Simulation summary

1. Cs2S3 (dicesium trisulfide) (Cmc21), in the unit cell of Cs2Se3: LDA calculated band gap 1.25 eV
2. ZrGeO4 (zirconium germanate) (Cmmm): PBE calculated band gap 1.32 eV
3. ordered Mg0.5Zn0.5SnO3 (R3): HSE06 calculated band gap 3.54 eV
4. AsTaF8 (Cmmm): PBE calculated band gap 2.77 eV
5. cubic STO, biaxial ε∥ = +1.5%, (111) plane: GW (G0W0@PBE) calculated band gap 3.14 eV [experiment: unstrained SrTiO3 (perovskite, Pm-3m): band gap 3.25 eV (ellipsometry)]
6. Cd2ZnS2Se (Imm2), ε_[010] = -1.2%, uniaxial: HSE06@PBE calculated band gap 2.10 eV
7. Li2S (lithium sulphide) (Fm-3m), in the unit cell of Li2Se: GW (G0W0@PBEsol) calculated band gap 5.08 eV
8. K2CdSiSe4 (I-4), uniaxially strained by +1.5% along [110], zero transverse strain: HSEsol calculated band gap 2.74 eV
9. TaAsO5 (Pnma), +3.6% shear strain between [100] and [001]: HSE06@PBE calculated band gap 4.90 eV
10. Li6MgCl8 (Fm-3m), -2.25% equibiaxial strain in (110), other strain components zero: PBE+D3 calculated band gap 6.43 eV
11. LaFeAl2O6 (P4/mmm): LAK (remark: not the ground state) calculated band gap 0.00 eV
12. AgGaSeTe (I212121): PBEsol calculated band gap 0.23 eV
13. Na6Te2O8FCl (Fm-3m): HSE06 calculated band gap 4.77 eV
14. Ca2Cu3O4Cl2 (I4/mmm): r²SCAN calculated band gap 0.00 eV
15. matlockite-type BaFCl (P4/nmm): PW91 calculated band gap 5.44 eV
16. ZnCd3O4 (P-43m): HSE06 calculated band gap 1.20 eV [experiment: ZnCd3O4 (alloy, Fm-3m): optical gap 2.8 eV]
17. Ag3Bi2SbSe6 (P-3m1), +3.6% shear strain between [1-100] and [0001]: r²SCAN (remark: doubtful: the gap is so narrow that the bands may be crossed or inverted) calculated band gap 0.14 eV
18. ordered Ge0.25Si0.75 (R3m): LAK calculated band gap 1.09 eV
19. NiAs-type SnCu: PBE calculated band gap 0.00 eV
20. AgInClBr (Amm2): rev-vdW-DF2 calculated band gap 1.04 eV
21. PtNiGeSi (Pmn21), biaxial ε∥ = +1.5%, (100) plane: PBEsol calculated band gap 0.00 eV
22. ScAl3C3 (P63/mmc), uniaxially strained by +1% along [0001], zero transverse strain: HSE03 (remark: doubtful: the step to a band edge, which was taken from another method's bands, may not hold here) calculated band gap 0.62 eV
23. vacancy-ordered double perovskite potassium hexabromostannate (Fm-3m), in the unit cell of K2SeBr6: PBEsol calculated band gap 0.90 eV
24. B3BiAsSb (P3m1): HSE06@PBE calculated band gap 1.02 eV